Calculated properties

According to DFT-r2SCAN, Na2LaRuO6 (space group No. 139) has a volume of 14.9 Å³ per atom.
At the SevenNet-l3i5+D3(BJ) (machine-learned potential) level, AlZn2SbO6 (space group No. 146) shows a volume of 10.2 Å³ per atom.
At the DFT-HSE06 level, Ba2SrFeSn2O9 (space group P3m1) shows a volume of 13.2 Å³ per atom.
According to SevenNet-0 (machine-learned potential), IrRh2Pt (space group R-3m) has a volume of 14.7 Å³ per atom.
At the PET-OMAD-S (machine-learned potential) level, Hf2Nb2Zn (space group No. 139) shows a volume of 18.3 Å³ per atom.
According to DFT-HSE06, Cd2OS (space group Cm) has a volume of 20.3 Å³ per atom.
According to PET-OMat-S (machine-learned potential), Y2Al (space group No. 62) has a volume of 26.6 Å³ per atom.
According to PET-MAD-S 1.6 (machine-learned potential), Cs2K2Zn4Sb3P (space group No. 8) has a volume of 31.6 Å³ per atom.
At the MACE-MPA-0 (machine-learned potential) level, Sc2CoSi2 (space group No. 12) shows a volume of 16.0 Å³ per atom.
At the DFT-PBEsol level, LaRh2SbAs (space group P4/nmm) shows a volume of 19.8 Å³ per atom.
At the PET-OMat-S (machine-learned potential) level, BaIn4Ge2 (space group No. 136) shows a volume of 28.1 Å³ per atom.
According to SevenNet-l3i5 (machine-learned potential), V4Mo5 (space group C2/m) has a volume of 14.7 Å³ per atom.
According to r2SCAN+rVV10, BaRh2Sb (space group No. 166) has a volume of 24.3 Å³ per atom.
At the PET-OMat-S (machine-learned potential) level, Mg6Te5Se (space group C2/m) shows a volume of 25.7 Å³ per atom.
According to DFT-PBEsol, TaWSi4 (space group No. 123) has a volume of 13.8 Å³ per atom.
According to rVV10, SiC (space group No. 160) has a volume of 14.4 Å³ per atom. Experimentally, SiC (P3m1) has a volume of 10.35 Å³/atom (diffraction).